Simulation summary

Compound, Symmetry, Case, measured, Method, Volume [Å³ per atom]
Sc2ZrSiO7, #8, -, -, SevenNet-l3i5 (machine-learned potential), 13.5
SiO2, P6222, -2% uniaxial strain along [11-20], unstrained SiO2 (P6222): volume = 13.23 Å³/atom (diffraction), PET-OMAD-S (machine-learned potential), 13.8
TiTaWN3, #6, 1.5 GPa, -, r2SCAN, 10.2
SnGe, R3m, +1.5% biaxial strain in the (0001) plane, -, PBEsol, 29.3
GeSi2O6, #21, uniaxially strained by -0.8% along [001], -, PBE, 14.9
ordered Ge0.5Si0.5O2, #4, -, -, MACE-MPA-0+D3(BJ) (machine-learned potential), 14.5
Hf2ZrCN2, #164, uniaxially strained by +1% along [0001], -, PET-OMat-S (machine-learned potential), 12.2
Li4TaIr3O8, #166, -, -, PBEsol, 9.8
ThGa2C, R-3m, -, -, r2SCAN, 19.3
ordered CdSe0.75S0.25, #221, -, -, PBEsol, 21.6
Sn4TeS3Se4, #156, -, -, PBEsol, 25.6
ordered AlP0.625As0.375, #6, -, -, PBE+D3(BJ), 21.5
Nd2CuO4 (neodymium cuprate), #139, -, "volume = 13.57 Å³/atom (293 K, diffraction)", CHGNet 0.3.0 (machine-learned potential), 13.1
Dy2Co3Sn2Si3, Ibam, -, -, PBE, 16.9
TaGe, #109, -, -, PBEsol, 17.5
ordered Sn0.6Si0.4, #8, biaxially strained by -1% in the (001) plane, -, PBEsol, 27.9